First-principles data

Task: estimate the HSE06 result for calcium copper oxychloride (Ca2CuO2Cl2) in I4/mmm.
Answer: theoretical band gap 3.06 eV
As measured, it has a band gap of 2.0 eV (single crystal, 77 K, scanning tunnelling spectroscopy).